Computed values

Ca1 Ga4 Ti1 [P6/mmm, hexagonal]; DFT-PBEsol (remark: doubtful); density of states within about 0.2 eV of the Fermi level: 0.647 states/eV per atom
In3NAs2 [P3m1], on the lattice of In3NP2; optB88-vdW; density of states within about 0.2 eV of the Fermi level: 0.126 states/eV per atom
C2 Nb1 Sc1 [R-3m, rhombohedral], +1% equibiaxial strain in (0001); DFT-r2SCAN; density of states within about 0.2 eV of the Fermi level: 0.140 states/eV per atom
C2 Zr3 [R3m, rhombohedral]; SCAN (remark: doubtful); density of states within about 0.2 eV of the Fermi level: 0.421 states/eV per atom
Fe2AlB2 MAB phase; AM05; density of states within about 0.2 eV of the Fermi level: 0.550 states/eV per atom; spin polarisation near the Fermi level: -11.57 %; largest spin moment on one atom: 1.189 μB [experiment: ordered moment 1.19 μB (powder, for Fe, 2 K, saturation magnetization per Fe atom)]
Ag1 Zn3 [P-6m2, hexagonal], +2.4% equibiaxial strain in (0001); LDA (VWN) (remark: doubtful); density of states within about 0.2 eV of the Fermi level: 0.241 states/eV per atom; mean Fermi velocity: 11.23 10⁵ m/s
B2 CoFe; DFT (LDA); density of states within about 0.2 eV of the Fermi level: 0.940 states/eV per atom; mean Fermi velocity: 3.090 10⁵ m/s; spin polarisation near the Fermi level: -64.89 %; largest spin moment on one atom: 2.528 μB [experiment: ordered moment 3 μB (B2, for Fe, ordered alloy, approximate value, polarised neutron diffraction)]
MoSi2-type Hf2Cu, +0.8% equibiaxial strain in (001); r²SCAN+SOC; density of states within about 0.2 eV of the Fermi level: 0.476 states/eV per atom; mean Fermi velocity: 3.719 10⁵ m/s
B2 LaZn; DFT (LDA); density of states within about 0.2 eV of the Fermi level: 0.949 states/eV per atom; mean Fermi velocity: 4.712 10⁵ m/s
Co1 O1 Pt1 Se1 [R3m, rhombohedral]; DFT-r2SCAN (remark: doubtful); density of states within about 0.2 eV of the Fermi level: 0.292 states/eV per atom
Ca1 Li2 [I4/mmm, tetragonal]; LAK; density of states within about 0.2 eV of the Fermi level: 0.728 states/eV per atom
Ge1 Hf1 Rh1 [P-62m, hexagonal], under uniaxial strain of +2% in the [0001] direction, other dimensions fixed; DFT-PBE; density of states within about 0.2 eV of the Fermi level: 0.644 states/eV per atom; energy relative to the unstrained cell: 4.698 meV/atom; uniaxial stress, positive in tension: 4.540 GPa
B3 Ru2 [P6_3/mmc, hexagonal], +1% (0001) biaxial strain, out-of-plane dimension fixed; DFT (LDA); density of states within about 0.2 eV of the Fermi level: 0.205 states/eV per atom; energy relative to the unstrained cell: 4.051 meV/atom; mean in-plane stress, positive in tension: 7.012 GPa
Nb [Im-3m], at 12 GPa; DFT-PBE; density of states within about 0.2 eV of the Fermi level: 1.443 states/eV per atom; mean Fermi velocity: 5.857 10⁵ m/s
Li2AgSn [F-43m], at 10 GPa; DFT (LDA); density of states within about 0.2 eV of the Fermi level: 0.230 states/eV per atom; mean Fermi velocity: 10.98 10⁵ m/s
TiCoAl2 [P4/mmm]; WC; density of states within about 0.2 eV of the Fermi level: 0.876 states/eV per atom; mean Fermi velocity: 3.039 10⁵ m/s